BiF$_4$Na in R$\bar{3}$m was studied in LDA, where its cell volume per atom equals 14 Å³ per atom.

TeZn in P6$_4$22 was studied in r2SCAN, where its cell volume per atom equals 26 Å³ per atom. As measured, TeZn (F-43m) has a volume of 28.22 Å³/atom (diffraction).

Within PET-MAD-S 1.6 (machine-learned potential), Ge$_4$Si$_3$Sn$_3$ in Cm ((100) plane strained biaxially by +1.6%) is found to have a cell volume per atom of 26 Å³ per atom.

HfO$_4$Zr in I4$_1$/a (under uniaxial strain of -0.5% in the [001] direction) was studied in PBE, where its cell volume per atom equals 11 Å³ per atom.

Within r2SCAN, α-Cr$_2$O$_3$ is found to have a cell volume per atom of 10 Å³ per atom. Experiment gives it a volume of 9.64 Å³/atom (298 K, diffraction).

Within RPBE, Cu$_2$MgO$_3$ in P3m1 is found to have a cell volume per atom of 12 Å³ per atom. In the lab, Cu2MgO3 (Pmmn) shows a volume of 9.94 Å³/atom (diffraction).

Within PBE+D3(BJ), GeN$_2$Zn in P$\bar{6}$m2 is found to have a cell volume per atom of 13 Å³ per atom. As measured, GeN2Zn (Pna21) has a volume of 11.40 Å³/atom (diffraction).

CuGaSb$_2$Zn in Pmmm was studied in PET-MAD-S 1.6 (machine-learned potential), where its cell volume per atom equals 21 Å³ per atom.

GeO$_6$SiTi in P2 (under uniaxial strain of -2% in the [010] direction) was studied in rigid-ion Morse (force field), where its cell volume per atom equals 17 Å³ per atom.

Within SCAN, BrI$_2$PbRb in P4/mmm (pressure: 2 GPa) is found to have a cell volume per atom of 43 Å³ per atom.

Within r²SCAN+rVV10, CdPbSe$_2$ in P4mm (pressure: 1 GPa) is found to have a cell volume per atom of 27 Å³ per atom.

Hf$_3$N$_5$TiZr in Imm2 ((001) plane strained biaxially by +1.5%) was studied in PBE, where its cell volume per atom equals 12 Å³ per atom.

O$_2$Si in P6$_2$22 ((11$\bar{2}$0) plane strained biaxially by -0.8%) was studied in MACE-MPA-0 (machine-learned potential), where its cell volume per atom equals 14 Å³ per atom. Experimentally, unstrained O2Si (P6222) has a volume of 13.23 Å³/atom (diffraction).

HfSi$_4$Ti in F222 (under uniaxial strain of -1% in the [001] direction) was studied in PBE, where its cell volume per atom equals 15 Å³ per atom.

Within PBE+SOC, Cs in Im$\bar{3}$m ((111) plane strained biaxially by -1.5%) is found to have a cell volume per atom of 81 Å³ per atom. As measured, unstrained Cs (Im-3m) has a volume of 111.66 Å³/atom (78 K, diffraction).

Within PW91, AuCoSn$_8$ in C222 is found to have a cell volume per atom of 25 Å³ per atom.

Hf$_2$InO$_6$Rb in I$\bar{4}$2m (pressure: 4 GPa) was studied in PET-OMAD-S+D3(BJ) (machine-learned potential), where its cell volume per atom equals 12 Å³ per atom.

Within rigid-ion Morse (force field), MgO$_2$Zn in P3m1 (under uniaxial strain of -1.5% in the [1$\bar{1}$00] direction) is found to have a cell volume per atom of 12 Å³ per atom.

CdI2-type FeI$_2$ was studied in vdW-DF, where its cell volume per atom equals 35 Å³ per atom.

Within MACE-MPA-0 (machine-learned potential), In₂GaAlN₄ in P3m1, trigonal is found to have a cell volume per atom of 14 Å³ per atom.

O$_2$PbSeZr in P4/mmm (pressure: 10 GPa) was studied in PBE, where its cell volume per atom equals 18 Å³ per atom.

Within PBE+D3(BJ), AsClSi in Ima2 is found to have a cell volume per atom of 27 Å³ per atom.

Within LDA, KS$_2$Sb in R$\bar{3}$m is found to have a cell volume per atom of 25 Å³ per atom.

Within PBEsol+D3(BJ), InP is found to have a cell volume per atom of 25 Å³ per atom. As measured, InP (F-43m) has a volume of 25.41 Å³/atom (diffraction).

BiSn in Cmce (under uniaxial strain of -1.5% in the [010] direction) was studied in PBE, where its cell volume per atom equals 30 Å³ per atom.

Co$_2$Fe in C2/m ((001) plane strained biaxially by +1.5%) was studied in MEAM (force field), where its cell volume per atom equals 11 Å³ per atom.

GaMnPt in P6$_3$/mmc ((0001) plane strained biaxially by -2.4%) was studied in SevenNet-0 (machine-learned potential), where its cell volume per atom equals 15 Å³ per atom. Experiment gives unstrained GaMnPt (P63/mmc) a volume of 15.08 Å³/atom (diffraction).

Within PBE+D3(BJ), Se$_6$Sn$_2$Ti in R$\bar{3}$ ((0001) plane strained biaxially by -1%) is found to have a cell volume per atom of 24 Å³ per atom.

Al$_3$Ir in R$\bar{3}$m (under uniaxial strain of -2.4% in the [1$\bar{1}$00] direction) was studied in r2SCAN, where its cell volume per atom equals 15 Å³ per atom.

CoCuAl4O8 in F-43m was studied in MACE-MPA-0 (machine-learned potential), where its cell volume per atom equals 10 Å³ per atom.

Within PET-OMat-S (machine-learned potential), Ge$_2$NiPt$_3$Si$_2$ in Pm ((001) plane strained biaxially by +3%) is found to have a cell volume per atom of 16 Å³ per atom.

cinnabar-type HgSe in P3$_2$21 ((0001) plane strained biaxially by +1.5%) was studied in PBE+D3(BJ), where its cell volume per atom equals 26 Å³ per atom. Experimentally, unstrained HgSe (F-43m) has a volume of 28.15 Å³/atom (diffraction).